First-principles data

According to r2SCAN meta-GGA, LaP (P63/mmc, hexagonal) has a volume of 28.7 Å³/atom. Measurements on LaP (Fm-3m) find a volume of 27.18 Å³/atom (diffraction).
At the r2SCAN+rVV10 level, YRh3Ga2 (P6/mmm, hexagonal) shows a volume of 16.7 Å³/atom.
At the r2SCAN meta-GGA level, YNiPt3Cu (P-6m2, hexagonal) shows a volume of 16.5 Å³/atom.
According to HSE06 hybrid DFT, KH2ClF6 (C2/m, monoclinic) has a volume of 18.2 Å³/atom.